{"formula": "Li2Zr3N4", "sg": "R-3m", "xc": "r²SCAN", "V/N [Å³/atom]": 11.0}
{"formula": "V5W4S", "sg": "Cmcm", "xc": "r²SCAN", "V/N [Å³/atom]": 14.2}
{"formula": "Hf16Ni31HgAl16", "sg": "I-4m2", "xc": "r²SCAN", "V/N [Å³/atom]": 14.0}
{"formula": "RhCuAl2", "sg": "P4/mmm", "xc": "r²SCAN", "V/N [Å³/atom]": 13.1}
{"formula": "Mg2PBr", "sg": "Pna2_1", "xc": "r²SCAN", "V/N [Å³/atom]": 27.0}
{"formula": "Sc2NSe", "sg": "R-3m", "xc": "r²SCAN", "V/N [Å³/atom]": 15.4}
{"formula": "Mg5Pt2", "sg": "Ibam", "xc": "r²SCAN", "V/N [Å³/atom]": 18.1}
{"formula": "Ba16Ag15Sb15NH", "sg": "Amm2", "xc": "HSEsol", "V/N [Å³/atom]": 30.3}
{"formula": "Zr5Pb3O", "sg": "P6_3/mcm", "xc": "GGA-PBEsol", "V/N [Å³/atom]": 20.0}
{"formula": "Ge7SbTe6", "sg": "R-3", "xc": "r²SCAN+rVV10", "V/N [Å³/atom]": 28.2}
{"formula": "Co5MnAu6O12", "sg": "C2/m", "xc": "HSE", "V/N [Å³/atom]": 11.1}
{"formula": "Ra4GeTe2", "sg": "I-42d", "xc": "r²SCAN+rVV10", "V/N [Å³/atom]": 42.9}
{"formula": "SrCo2Al9", "sg": "P6/mmm", "xc": "r²SCAN", "V/N [Å³/atom]": 17.3}
{"formula": "HfTa2Ge", "sg": "P4_2/n", "xc": "r²SCAN+rVV10", "V/N [Å³/atom]": 18.0}
{"formula": "InN", "sg": "P4/nmm", "xc": "r²SCAN+rVV10", "V/N [Å³/atom]": 14.9, "measured": "InN (P63mc): volume 15.39 Å³/atom (diffraction)"}
{"formula": "Sc4Zr3O12", "sg": "R3", "xc": "HSE", "V/N [Å³/atom]": 11.6}